formula; space group; case; functional; remark; formation energy [eV/atom]; experiment
La3Si2N3O4; I-4m2, no. 119; -; r²SCAN; -; -2.4; -
Sn2Ge2SeTe3; Cm, no. 8; -; PBE; -; -0.2; -
In3Ga2AlP6; P3m1, no. 156; -; PBE; -; -0.3; -
Si3Ge5; Cm; -; RPBE; doubtful: it includes the strain energy of another functional's geometry; 0.0; -
orthorhombic perovskite NaMgF3; -; -; LDA; -; -3.7; formation enthalpy -1716 kJ/mol (298 K)
LuInGa2O6; P-3m1, no. 164; -; PBEsol; -; -2.4; -
TmLi2In; Fm-3m; -; MACE-MPA-0 (machine-learned potential); -; -0.3; -
InAl3N4; P3m1, no. 156; -; r²SCAN; doubtful: it includes the strain energy of another functional's geometry; -1.1; -
SnGe3; P-6m2, no. 187; -; r²SCAN; -; 0.1; -
Sc2MoN2O2; P-6m2, no. 187; -; PBEsol; -; -1.9; -
TaNbN2; Imm2; -; PBE; -; -1.2; -
Al4PAs2Sb; Amm2; -; PBE+D3(BJ); -; -0.3; -
InGa2Al3N6; Cm, no. 8; -; r²SCAN; -; -1.0; -
Ti2NiZn; P4/mmm, no. 123; -; MACE-MPA-0 (machine-learned potential); -; -0.3; -
LaLuAl2O6; P21/c, no. 14; -; r²SCAN; -; -3.4; -
Ta2O5; Cmmm, no. 65; input structure: Cmmm, No. 65; MACE-MPA-0 (machine-learned potential); -; -3.0; Ta2O5 (phase not stated): formation enthalpy -489 kcal/mol (298 K)